r2SCAN+rVV10 shifted to the HSE06 gap run on rhombohedral potassium yttrium tin sulfide (K3Y3SnS8) in R-3m finished: n_⊥c (λ = 589 nm) = 2.37, c-axis refractive index at 589 nm = 2.21
HSE run on monoclinic C13H15N3O3 in Cc finished: computed band gap E_g = 4.28 eV
r²SCAN run on orthorhombic La-Zr compound LaZr in Pbcm finished: mean Bader charge on lanthanum atoms = 0.43 e, mean Bader charge on zirconium atoms = -0.43 e
r2SCAN+rVV10 run on triclinic gold tin arsenide (AuSn4As2) in P-1 finished: K_0 = 58 GPa
r2SCAN+rVV10 run on monoclinic C10H5BrCl2N2 in P2_1 finished: volume per atom = 12.8 Å³/atom; vs measured: volume 13.20 Å³/atom (110 K, diffraction)
r²SCAN run on tetragonal Ta-W compound Ta4W3 in I4/mmm (remark: metallic, and in good metals electrons carry most of the heat) finished: ratio of bulk modulus to shear modulus = 3.20, longitudinal sound velocity v_L = 4.40 km/s, shear-wave speed c_s = 2.07 km/s, average speed of sound = 2.33 km/s, Debye temperature θ_D = 269 K, κ_ph,min = 0.72 W/m·K
r²SCAN run on orthorhombic Ca-Ga-Al compound CaGaAl in Pnma finished: volume per atom = 21.5 Å³/atom
r²SCAN run on tetragonal Y4CON2 in I4/mmm finished: Y 4d PDOS per atom integrated over occupied states = 1.6, E_F-referenced center of mass of the occupied Y 4d partial DOS = -2.61 eV, C 2p PDOS per atom integrated over occupied states = 3.4, E_F-referenced center of mass of the occupied C 2p partial DOS = -1.26 eV, O 2p PDOS per atom integrated over occupied states = 4.9, E_F-referenced center of mass of the occupied O 2p partial DOS = -4.78 eV
r2SCAN+rVV10 run on orthorhombic Tb2TeS2 in Immm finished: formation enthalpy = -2.17 eV per atom
HSE run on tetragonal Hf2Sm2O5S2 in I4/mmm (remark: 4f levels left out) finished: computed band gap E_g = 3.41 eV
r²SCAN run on monoclinic yttrium copper tungsten oxide (YCuW2O8) in P2/c finished: 44 component of the elastic stiffness tensor in Voigt notation = 27.7 GPa, 55 component of the elastic stiffness tensor in Voigt notation = 38.0 GPa, 66 component of the elastic stiffness tensor in Voigt notation = 54.5 GPa, 15 component of the elastic stiffness tensor in Voigt notation = -9.8 GPa, 25 component of the elastic stiffness tensor in Voigt notation = 31.3 GPa, 35 component of the elastic stiffness tensor in Voigt notation = -3.7 GPa
r²SCAN run on orthorhombic yttrium chromium carbide (YCr2C2) in Fddd finished: CIELAB lightness = 74, color coordinate a* = -2, b* = 10, C* = 10